Calculated properties

Sc2Se3O10 (P2_1/c, No. 14) by r2SCAN shifted to the HSE06 gap → refractive index at 589 nm normal to the ab plane 1.75, na(589 nm) 1.86, refractive index along the b axis at 589 nm 1.90
beta-CuRbC2 by r²SCAN → volume 24.9 Å3/atom; vs measured: volume = 24.47 Å³/atom (diffraction)